First-principles data

2H-SnS₂ (#164) by r2SCAN+D4 (remark: without LO-TO splitting) → highest Γ-point phonon frequency 345 1/cm [observed: highest zone-centre phonon = 339 cm⁻¹ (single crystal, room-temperature far-infrared reflectivity)]
α′-Ga₂S₃ (#9) by RPBE → lattice parameter a 11.729 angstrom, b-axis lattice constant 6.690 angstrom, lattice parameter c 7.220 angstrom, angle β between lattice vectors a and c 121.12 ° [observed: a = 11.121, b = 6.409, c = 7.012 Å (powder, synchrotron X-ray diffraction, on the paper's own axes)]
tantalum chloride TaCl₄ (#12) by HSE06 hybrid DFT → atomic volume 31.2 Å³ per atom [observed: volume = 24.57 Å³/atom (diffraction)]
intermetallic Ni₂MnIn (#225) by GGA-PBE → formation energy from the elements -0.07 eV/atom [observed: formation enthalpy = -97.99 kJ/mol (298 K, direct reaction calorimetry)]
iridium antimonide IrSb₃ (#204), single point on the r2SCAN geometry by CAM-B3LYP → calculated energy gap 2.75 eV
intermetallic CaZn₂ (#74) by vdW-DF2 → formation energy from the elements -0.42 eV/atom [observed: formation enthalpy = -22.5 kcal/mol (298 K)]
intermetallic Ni₂ZrAl (#225) by r2SCAN+rVV10 → magnetization M 0.00 μB/atom
BaGa2Si2O8 (C2/c) by revPBE → atomic volume 15.6 Å³ per atom [observed: volume = 14.71 Å³/atom (diffraction)]
cesium cerium cadmium selenide CsCeCdSe₃ (#63) by GGA-PBE → local spin moment on Ce 0.99 μB
inverse spinel NiFe2O4 (Imma) by optB86b-vdW → K0 182 GPa [observed: NiFe2O4 (spinel, Fd-3m): bulk modulus = 182 GPa]
ferroelectric LiNbO₃ (#161) by optB86b-vdW → formation energy from the elements -2.74 eV/atom [observed: formation enthalpy = -1365.2 kJ/mol (hexagonal, 298 K)]
tetragonal Zn₃P₂ by revTPSS → lattice parameter a 8.007 angstrom, lattice parameter c 11.255 angstrom [observed: a = 8.12 Å (tP40)]